## InIr2B [P-62m]
DFT-r2SCAN results
net magnetization: 0.00 μB/atom

## NiSiTe(100) [P2_13]
RPBE results
adsorption energy of atomic hydrogen at the GGA-RPBE level: -0.07 eV

## NiBeF6 [R-3]
r2SCAN+rVV10 results
volume per atom: 9.0 Å³ per atom

## AlIn2Sb3 [P4_2/mnm]
r2SCAN+rVV10 results
net magnetization: 0.00 μB/atom

## Ga11CuTi4(111) [I4/mmm]
DFT-r2SCAN results
surface formation energy: 0.83 J/m2

## VCoLa2O6 [P2_1/c]
DFT-r2SCAN results
remark: the magnetic order is undecided
max. atomic moment: 2.54 μB
μ_0M_s: 0.19 T
ferromagnetic stabilization energy relative to the lowest competing magnetic order: -13 meV per magnetic atom

## Mg45ScY12 [R3m], pH: 7
a Pourbaix diagram (r2SCAN, with tabulated energies of ions and oxides) results
Pourbaix decomposition energy at pH 7 and 0 V: 4.61 eV atom⁻¹
fraction of non-O, non-H atoms dissolved or released as gas at pH 7 and 0 V: 98 %
volume of O-bearing solid corrosion products normalized to the volume of material consumed (pH 7, 0 V): 0.0

## TiAlLaBaO6 [Pmmm]
DFT-r2SCAN results
crystal density: 6.27 g/cm3
energy relative to competing phases: 42 meV per atom
cohesive energy Ec: 6.60 eV atom⁻¹

## AlZnSbTe [Cc]
r2SCAN+rVV10 results
bulk elastic modulus: 52 GPa

## WTa2CsTeSe3S2 [Amm2]
DFT-r2SCAN results
crystal density: 6.51 g/cm3
energy relative to competing phases: 10 meV per atom
cohesive energy Ec: 5.04 eV atom⁻¹
N(EF): 0.36 per eV per atom

## OsSc2(310) [I4/mcm]
DFT-r2SCAN results
surface formation energy: 1.64 J/m2

## Cs2C14Te3 [P-1]
r2SCAN+rVV10 results
bulk elastic modulus: 56 GPa

## MgV3O8 [P21/c]
r2SCAN+U results
crystal density: 3.40 g/cm3
energy relative to competing phases: 3 meV per atom
measured: MgV3O8 (orthorhombic): density 3.39 g/cm³ (observed density)

## Al8Zn16La5Ba2Na [Pmmm]
r2SCAN+rVV10 results
net magnetization: 0.00 μB/atom

## Re2ZnN4 [Pnnm]
DFT-HSE06 results
calculated VBM–CBM gap: 1.07 eV

## SrPd9Hg2 [I4/mmm]
DFT-r2SCAN results
modulus of rigidity (G): 28 GPa
elastic modulus (E): 78 GPa